Calculated properties

Crystal	Symmetry	Case	expt.	Theory	Remark	Result
HfTi3N2	Pmn21	+1.2% biaxial strain in the (001) plane	-	r2SCAN	-	a-axis lattice constant 3.121 Å; length of lattice vector b 10.20 Å; unit cell dimension c 4.988 Å; density 7.326 g/cm³; average nearest-neighbor distance 2.107 Å; minimum first-shell coordination distance d_min of Ti 2.075 Å
Ga4P3As	R3m	-	-	PBEsol	-	heat of formation -0.37 eV atom⁻¹
Ag1 Co1 Cu3	I4mm, tetragonal	-	-	PET-OMat-S (machine-learned potential)	without LO-TO splitting	maximum zone-center phonon frequency (no LO-TO splitting) 246 cm^-1
F7 Mn2 Rb1	Cmmm, orthorhombic	-	-	PBE+U	-	heat of formation -2.82 eV atom⁻¹
zinc-blende InAs	F-43m	-	volume = 27.79 Å³/atom (diffraction)	r2SCAN+D4	-	average volume per atom 28.2 Å³ per atom
Mg1 O2 Sn1	P4mm, tetragonal	at p = 6 GPa	-	PBE0@PBE	-	theoretical minimum direct band gap 2.974 eV
ordered SnS1.5Se0.5	P3m1, trigonal	at p = 4 GPa	-	r2SCAN+D3(BJ)	-	theoretical band gap 0.93 eV
Al1 B1 N2	P-4m2, tetragonal	ε_biax = -2.4% in the (001) plane	-	r2SCAN	-	directional harmonic mean hole mass ⟨1/m_h*⟩⁻¹ 0.837 m₀; strain energy E_s 16.33 meV per atom; average in-plane stress (σ_xx + σ_yy)/2 (tensile > 0) -13.62 GPa
ε-InSe	-	ε_biax = +1% in the (0001) plane	unstrained InSe (P-6m2): band gap = 1.31 eV (4 K, near-band-edge photoluminescence peak)	B3PW91	-	theoretical minimum direct band gap 1.148 eV
Co1 Hf2 Ru3 Si4	C222, orthorhombic	-	-	MACE-MPA-0 (machine-learned potential)	-	lowest q = 0 optical phonon frequency ν_opt (minus sign if imaginary) -32.54 cm^-1
AsTe	Fm-3m	+2.4% uniaxial strain along [111]	-	PBE+D3	-	uniaxial stress σ (positive in tension) 1.124 GPa
TiSn2PtS8	P2/m	-1.5% uniaxial strain along [100]	-	PBE+D3(BJ)	-	maximum distance from Pt to its first-shell neighbors 2.399 Å; strain averaged over the two transverse directions 0.528 %